First-principles data

| crystal | symmetry | system | expt. | functional | remark | result |
|---|---|---|---|---|---|---|
| geikielite (MgTiO3) | R-3 | Ru substituting for Mg, 1 in 8 | - | PBEsol | - | substitution energy E<sub>sub</sub> 5.4 eV |
| tetragonal NiPt<sub>4</sub> | I4/m, no. 87 | neutral Ni vacancy (V<sub>Ni</sub>), 30-atom supercell, Pt-rich conditions | - | PBEsol | - | E<sub>form</sub> 0.9 eV |
| tetragonal PdSr<sub>2</sub> (101) surface | I4/mcm, no. 140 | 5.1 Å thick film | - | r2SCAN | - | computed band gap 0.0 eV |
| PbCdOCl2 | P21/c | - | - | HSE06 | - | computed direct band gap 4.452 eV |
| trigonal lithium hexafluorozirconate | - | - | volume = 11.09 Å³/atom (diffraction) | HSE06 | - | atomic volume 11 A^3/atom |
| monoclinic Zn<sub>8</sub>Mg<sub>3</sub>Ca | Cm, no. 8 | substitutional Cd on the Mg site (Cd<sub>Mg</sub>) (next to 3 Ca, 1 Mg and 12 Zn), site fraction 1/9 | - | PBEsol | - | N(E) within ~0.4 eV of E<sub>F</sub> 0.305 states/eV per atom |
| orthorhombic Cu<sub>3</sub>PdLa<sub>3</sub> | Imm2, no. 44 | neutral Cu on the La site (Cu<sub>La</sub>) (12-fold site), 35 atoms/cell | - | r2SCAN | - | N(E) within ~0.4 eV of E<sub>F</sub> 0.749 states/eV per atom |
| monoclinic Cd<sub>2</sub>Cs<sub>2</sub>OSe<sub>2</sub> | C2/m, no. 12 | - | - | r2SCAN | - | average electron effective mass 0.25 m₀ |
| ordered MoSSe<sub>0.5</sub>Te<sub>0.5</sub> | - | isolated sheet | - | HISS | doubtful | EA 3.6 eV |
| orthorhombic SnCa<sub>2</sub>S<sub>4</sub> | Ama2, no. 40 | neutral Sn on the Ca site (Sn<sub>Ca</sub>) (8-fold site), supercell size: 28 atoms, reference: pure elements | - | LDA | - | E<sub>form</sub> 3.9 eV |
| trigonal ordered BaAl<sub>0.75</sub>In<sub>0.25</sub>SnH | P3m1, no. 156 | - | - | HSE06 | - | calculated density 5.101 g/cm^3; mean nearest-neighbour distance 2.249 Å; unit-cell parameter a 9.261 Å; lattice parameter c 5.365 Å; mean nearest-neighbor distance d<sub>NN</sub>(In) 1.950 Å; mean nearest-neighbor distance d<sub>NN</sub>(Al) 1.721 Å |
| orthorhombic Cu<sub>2</sub>TlKCl<sub>4</sub> (010) surface | I222, no. 23 | 11.0 Å thick film | - | PBEsol | - | computed direct band gap 2.773 eV |
| monoclinic Pt<sub>8</sub>Ba<sub>2</sub>As | Cm, no. 8 | substitutional K on the Ba site (K<sub>Ba</sub>), site fraction 1/6 | - | HSEsol | - | N(E) within ~0.4 eV of E<sub>F</sub> 0.376 states/eV per atom |
| Sn2SiGeS4Se4 | P1 | - | - | r2SCAN+D3(BJ) | - | formation energy from the elements -0.4 eV per atom |
| MgAuIn | P-62m | neutral Au vacancy (next to 3 In and 6 Mg), 27-atom cell, from the pure elements | - | optB88-vdW | doubtful: it includes the strain energy of another functional's geometry | E<sub>form</sub> 1.2 eV |
| trigonal InKBr<sub>3</sub> | P-3, no. 147 | substitutional Sr on the K site (Sr<sub>K</sub>) (9-fold site), site fraction 1/8 | - | LDA | doubtful: the moment doesn't fit the electron count, so bands are partly filled on this k-mesh | net spin magnetization integrated over the cell 0.775 μB; maximum site-projected spin moment 0.153 μB |
| RuAgO4 | P-1 | (010) surface, 4.8 Å film | - | HSE12s | - | E<sub>vac</sub> − E<sub>VBM</sub> 6.3 eV |
| La2Ni2Ga | C2/c | (010) surface, 5.5 Å film | - | HSEsol | - | computed band gap 0.0 eV |
| rhombohedral GaTi<sub>2</sub>C | R-3m, no. 166 | - | - | MS1 | - | computed band gap 0.0 eV |
| tetragonal AuNi<sub>2</sub>MgN | P4/mmm, no. 123 | - | - | MACE-MPA-0 (machine-learned potential) | - | K<sub>0</sub> 127 GPa |
| orthorhombic CoNi<sub>6</sub>Ru<sub>5</sub> | Immm, no. 71 | - | - | r2SCAN | - | magnetization M 0.8 μB per atom |
| ZrCoGe | Pnma | - | - | r2SCAN+rVV10 | - | N(E) within ~0.4 eV of E<sub>F</sub> 0.665 states/eV per atom |
| Ti5Al11 | Pmm2 | Zn substituting for Al (site 2 of 11), 9.09% Zn | - | rSCAN | - | N(E) within ~0.4 eV of E<sub>F</sub> 0.708 states/eV per atom |
| orthorhombic GaIn<sub>4</sub>Ag<sub>3</sub>Ba<sub>2</sub> | C222, no. 21 | - | - | HSE06 | - | N(E) within ~0.4 eV of E<sub>F</sub> 0.476 states/eV per atom |
| tetragonal Al<sub>5</sub>Pt<sub>4</sub>Rh (101) surface | P4/m, no. 83 | 8.5 Å thick film | - | HISS | doubtful: it includes the strain energy of another functional's geometry | specific surface energy 1.7 J/m2 |
| h-Al<sub>2</sub>Ti | - | substitutional Ru on the Al site (Ru<sub>Al</sub>) (site 1 of 3), 4.17% Ru substitution | - | r2SCAN+SOC | - | N(E) within ~0.4 eV of E<sub>F</sub> 0.511 states/eV per atom |
| TiAgCuAl | P4mm | neutral Al-on-Ag antisite, 32-atom cell | - | r2SCAN | - | average outward displacement of the defect's nearest neighbors -0.029 Å; largest host-atom relaxation distance 0.043 Å |
| orthorhombic ordered Hf<sub>0.5</sub>Zr<sub>0.5</sub>NiGe | Pmn2<sub>1</sub>, no. 31 | - | - | PET-OMat-S (machine-learned potential) | - | formation energy from the elements -0.8 eV per atom |
| TiCoPtAl | R3m | - | - | r2SCAN | - | unit-cell parameter a 4.290 Å; lattice parameter c 10.50 Å |
| Ca2Pb3As3O12Br | P63/m | - | - | HSE06 | - | average electron effective mass 0.91 m₀ |
| TaNiSi | R-3m | - | - | HSE12s | - | computed band gap 0.0 eV |
| orthorhombic ordered Hf<sub>0.75</sub>Ti<sub>0.25</sub>Au | Fmm2, no. 42 | - | - | r2SCAN | - | K<sub>0</sub> 152 GPa |